Calculations on FeZn in P4/mmm, No. 123 with optB88-vdW yield a DOS near EF (about ±0.2 eV) of 0.472 states/eV per atom, a ⟨vF⟩ of 4.774 10⁵ m/s, a spin polarisation near the Fermi level of -34.95 % and a max. atomic spin moment ms of 2.356 μB.

With PBEsol, we obtain for BiBr2Ca3Cl in P4/mmm, No. 123 a cell volume per atom of 31.5 Å3/atom.

With HSE06, we obtain for Mg2Cd2S3Se in P4/mmm a computed E_gap of 0.89 eV.

Calculations on ordered HgS0.5Se0.5 in I41/amd, No. 141 with revTPSS (remark: doubtful: it includes the strain energy of another functional's geometry) yield a formation energy from the elements of -0.02 eV/atom.

Calculations on La3TeO3 in R-3 with r2SCAN yield a formation energy from the elements of -3.18 eV/atom.

Calculations on AsInMgSn in P4mm, No. 99 with WC (remark: doubtful: it includes the strain energy of another functional's geometry) yield a formation energy from the elements of -0.11 eV/atom.

With PET-MAD-S 1.6+D3(BJ) (machine-learned potential), we obtain for C18H10Cl2N2O4 in P21/c, No. 14 (pressurized to 6 GPa) a cell volume per atom of 8.3 Å3/atom. As measured, C18H10Cl2N2O4 (P21/c) at ambient pressure has a volume of 10.73 Å³/atom (305 K, diffraction).

Calculations on GeO2 in Fm-3m with LDA yield a formation energy from the elements of -1.38 eV/atom. Measurements on GeO2 (phase not stated) find a formation enthalpy of -554.8 kJ/mol (298 K).

With r2SCAN, we obtain for Se4V3 in P-1, No. 2 (+1.5% [001] uniaxial strain) (remark: doubtful: it relaxed to a cell whose proportions differ from the given one's by over 8%) a computed E_gap of 0.04 eV.

Calculations on AlGa5P2Sb4 in C2, No. 5 with HSE06 yield a computed minimum direct energy gap of 1.294 eV.

Calculations on Al6Cu3Fe6Mn in C2, No. 5 (+1% (010) biaxial strain) with PBEsol yield a first-shell Cu bond distance (max.) of 3.039 Å and a lattice strain perpendicular to the (010) planes of -0.462 %.

With HSE06, we obtain for MgCdSe2 in I-42d a crystallographic density Dx of 4.437 g cm⁻³, a mean nearest-neighbor separation of 2.595 Å, a cell parameter a of 6.034 Å, a unit-cell edge length c of 12.12 Å and a mean distance between the magnesium site and the 4 closest atoms of 2.572 Å.

With PET-OMat-S (machine-learned potential), we obtain for beta-MoGe2 in I4/mmm (-2.4% biaxial strain in the (100) plane) a cell volume per atom of 14.9 Å3/atom. As measured, unstrained MoGe2 (Pnma) has a volume of 15.65 Å³/atom (diffraction).

With PBEsol, we obtain for MoTi in Fd-3m, No. 227 (remark: doubtful) a ⟨vF⟩ of 3.898 10⁵ m/s.

Calculations on Nb2CSe2 in R-3m (+2% biaxial strain in the (0001) plane) with r2SCAN (remark: doubtful: the average over energy may be far from the value at the Fermi level itself, and can even change the other way) yield a DOS near EF (about ±0.2 eV) of 0.245 states/eV per atom.

With HSE06, we obtain for Li2InGaSe2Te2 in Fmm2 a cell volume per atom of 27.7 Å3/atom.

With r2SCAN+rVV10, we obtain for Cd2Se3Sn2Te in Amm2, No. 38 a cell volume per atom of 26.5 Å3/atom.

With r2SCAN, we obtain for IrMo in Pnma, No. 62 (-3% [001] uniaxial strain) a cell volume per atom of 14.6 Å3/atom. When unstrained IrMo (Pmma) is measured, the volume is 14.64 Å³/atom (diffraction).

With MACE-MPA-0 (machine-learned potential), we obtain for O9Pb3TaTi2 in P-3m1, No. 164 a lowest optical phonon frequency at Γ (imaginary shown as negative) of -75.26 1/cm.

Calculations on Br2Ge in P63mc, No. 186 with r2SCAN+rVV10 yield a crystallographic density Dx of 4.425 g cm⁻³, a mean nearest-neighbor separation of 2.812 Å, a cell parameter a of 3.988 Å, a unit-cell edge length c of 12.67 Å and a mean distance between the bromine site and the 3 closest atoms of 2.812 Å.

Calculations on As4Rh4SeTe3 in R3, No. 146 with MACE-MPA-0 (machine-learned potential) yield a lowest optical phonon frequency at Γ (imaginary shown as negative) of 93.43 1/cm.

Calculations on Cs2Ca2PAs in P4mm with HSE06 yield a formation energy from the elements of -0.91 eV/atom.

Calculations on InN in P42/mnm, No. 136 (-0.5% (001) biaxial strain) with AM05 yield a cell volume per atom of 16.2 Å3/atom. As measured, unstrained InN (P63mc) has a volume of 15.39 Å³/atom (diffraction).

Calculations on Mg2In2Se3Te2 in P-3m1 (on the lattice of Mg2In2S3Te2) with r2SCAN+D3(BJ) yield a CBM effective mass of 0.27 m0.